Simulation summary

| Formula | Symmetry | System | Method | Remark | Result | measured |
|---|---|---|---|---|---|---|
| orthorhombic Ta2NbAsN2 | Amm2 | - | HSE06 hybrid DFT | - | density of electronic states g(E) within roughly 0.2 eV on either side of the Fermi level 0.041 states/eV per atom; G_Hill 184.3 GPa; Hill-averaged Young's modulus 453.7 GPa; isotropic Poisson ratio (VRH) 0.231; longitudinal wave speed c_L in a polycrystal 6.591 km s⁻¹; transverse acoustic velocity v_T in polycrystalline form 3.900 km s⁻¹ | - |
| trigonal MgYAlSn2 | P3m1 | keeping the MgYAlGe2 lattice | r2SCAN meta-GGA | - | density of electronic states g(E) within roughly 0.2 eV on either side of the Fermi level 0.160 states/eV per atom | - |
| gamma-iron disilicide | - | -1% biaxial strain parallel to (111) | HSE06 hybrid DFT | - | density of electronic states g(E) within roughly 0.2 eV on either side of the Fermi level 0.619 states/eV per atom; ⟨v_F⟩ 5.657 10⁵ m/s; strain energy per atom -0.517 meV per atom; ⟨σ_∥⟩ (tension positive) 0.197 GPa | - |
| Ti3MoN4 | P-6m2 | - | SOGGA11 | - | density of electronic states g(E) within roughly 0.2 eV on either side of the Fermi level 0.695 states/eV per atom | - |
| tetragonal ZrPd5As | P4/mmm | - | OFR2 | - | density of electronic states g(E) within roughly 0.2 eV on either side of the Fermi level 0.364 states/eV per atom | - |
| triclinic ZnTlF6 | P-1 | - | r2SCAN+D3(BJ)+SOC | - | density of electronic states g(E) within roughly 0.2 eV on either side of the Fermi level 0.588 states/eV per atom | - |
| antiperovskite Co3MgC | Pm-3m | - | r2SCAN+SOC | - | density of electronic states g(E) within roughly 0.2 eV on either side of the Fermi level 0.644 states/eV per atom; maximum spin magnetic moment on a single atom 0.627 μ_B; max. abs. orbital moment on a single atom 0.042 μ_B | - |
| tetragonal V5MoSi2 | P-4m2 | - | DFT (PBEsol) | doubtful: the average over energy may be far from the value at the Fermi level itself, and can even change the other way | density of electronic states g(E) within roughly 0.2 eV on either side of the Fermi level 1.225 states/eV per atom | - |
| SrSi2 | P4/nmm | - | r2SCAN+D3(BJ) | - | density of electronic states g(E) within roughly 0.2 eV on either side of the Fermi level 0.504 states/eV per atom | - |
| D03 Fe3Ga | Fm-3m | 6 GPa | r2SCAN meta-GGA | - | density of electronic states g(E) within roughly 0.2 eV on either side of the Fermi level 0.936 states/eV per atom; ⟨v_F⟩ 2.958 10⁵ m/s; spin polarization near E_F -64.52 %; maximum spin magnetic moment on a single atom 2.657 μ_B | Fe3Ga (Fm-3m) at ambient pressure: ordered moment = 1.7 μB (for Fe) |
| tetragonal Ta5V | P4/mmm | uniaxial strain ε = -3% along [110] | DFT (PBEsol) | - | density of electronic states g(E) within roughly 0.2 eV on either side of the Fermi level 1.426 states/eV per atom; strain energy per atom 8.837 meV per atom; uniaxial normal stress (compression negative) -5.085 GPa | - |
| rhombohedral In3AlSb2As2 | R3m | +1.2% biaxial strain parallel to (0001) | BEEF-vdW | - | density of electronic states g(E) within roughly 0.2 eV on either side of the Fermi level 0.048 states/eV per atom; strain energy per atom 2.436 meV per atom; ⟨σ_∥⟩ (tension positive) 1.002 GPa | - |
| orthorhombic BaPdAs2 | Cmcm | keeping the BaPdSb2 lattice | optPBE-vdW | - | density of electronic states g(E) within roughly 0.2 eV on either side of the Fermi level 0.508 states/eV per atom | - |
| L10 NiFe | P4/mmm | +1.2% shear strain between [001] and [100] | HSE06 hybrid DFT | doubtful: it relaxed to a cell whose proportions differ from the given one's by over 8% | density of electronic states g(E) within roughly 0.2 eV on either side of the Fermi level 0.271 states/eV per atom; spin polarization near E_F -21.04 %; maximum spin magnetic moment on a single atom 3.422 μ_B; strain energy per atom 0.418 meV per atom; shear stress 0.936 GPa | unstrained Fe0.5Ni0.5 (alloy, Fm-3m): ordered moment = 2.54 μB (single crystal, for Fe, 300 K, disordered, neutron scattering) |
| monoclinic HgPbSn2Te4 | P2/m | - | HSE06 hybrid DFT | - | density of electronic states g(E) within roughly 0.2 eV on either side of the Fermi level 0.204 states/eV per atom | - |
| alpha-Sr2VO4 | I4/mmm | +0.8% biaxial strain in the (100) plane | DFT (PBEsol) | - | density of electronic states g(E) within roughly 0.2 eV on either side of the Fermi level 0.323 states/eV per atom; spin polarization near E_F 82.61 %; maximum spin magnetic moment on a single atom 0.632 μ_B; strain energy per atom 1.470 meV per atom; ⟨σ_∥⟩ (tension positive) 2.279 GPa | - |
| hexagonal Mg3La | P63/mmc | - | DFT (PBEsol) | - | density of electronic states g(E) within roughly 0.2 eV on either side of the Fermi level 0.929 states/eV per atom | - |
| trigonal Pd4CuIn | P3m1 | - | DFT (PBEsol) | - | density of electronic states g(E) within roughly 0.2 eV on either side of the Fermi level 1.314 states/eV per atom; spin polarization near E_F -10.39 %; G_Hill 37.32 GPa; Hill-averaged Young's modulus 103.8 GPa; C11 188.9 GPa; C12 138.4 GPa | - |
| hexagonal MgTi2C | P63/mmc | - | AM05+SOC | - | density of electronic states g(E) within roughly 0.2 eV on either side of the Fermi level 0.780 states/eV per atom | - |
| orthorhombic TaMoB2 | Amm2 | - | r2SCAN meta-GGA | - | density of electronic states g(E) within roughly 0.2 eV on either side of the Fermi level 0.362 states/eV per atom; ⟨v_F⟩ 5.867 10⁵ m/s; polarization-averaged intraband plasma energy 6.015 eV; directionally averaged resistivity–mean free path product 9.320 10⁻¹⁶ Ω m² | - |
| fcc metallic silver | - | -1.5% biaxial strain parallel to (111) | r2SCAN meta-GGA | - | density of electronic states g(E) within roughly 0.2 eV on either side of the Fermi level 0.253 states/eV per atom; ⟨v_F⟩ 14.83 10⁵ m/s; polarization-averaged intraband plasma energy 9.393 eV; in-plane Drude plasma frequency 9.428 eV; free-carrier plasma energy in the c direction 9.323 eV; directionally averaged resistivity–mean free path product 8.439 10⁻¹⁶ Ω m² | unstrained Ag (Fm-3m): plasma energy = 9.2 eV (Drude fit with constant interband permittivity), plasma energy = 8.88 eV (Drude fit to reflectance), plasma energy = 9.12 eV (Drude model) |
| CsCl-type RhIn | Pm-3m | -1.6% biaxial strain in the (110) plane | OFR2 | - | density of electronic states g(E) within roughly 0.2 eV on either side of the Fermi level 0.556 states/eV per atom; ⟨v_F⟩ 4.206 10⁵ m/s; strain energy per atom 8.219 meV per atom; ⟨σ_∥⟩ (tension positive) -4.643 GPa | - |
| K2BiRuO6 | Fm-3m | - | PBEsol+SOC | - | density of electronic states g(E) within roughly 0.2 eV on either side of the Fermi level 0.549 states/eV per atom; maximum spin magnetic moment on a single atom 0.584 μ_B; max. abs. orbital moment on a single atom 0.093 μ_B | - |
| tetragonal WMoPt2 | I4/mmm | keeping the WMoRh2 lattice | LDA (VWN)+SOC | - | density of electronic states g(E) within roughly 0.2 eV on either side of the Fermi level 0.913 states/eV per atom; ⟨v_F⟩ 3.501 10⁵ m/s | - |